DFT results

- L1₂-ordered Pt3Ag, -1.5% axial strain in the [001] direction: PBE volume 16.0 Å³ per atom [experiment: unstrained Pt3Ag (Pm-3m): volume = 14.83 Å³/atom (diffraction)]
- SrBa2O3 (P-3m1), external pressure of 3 GPa: PBE volume 19.8 Å³ per atom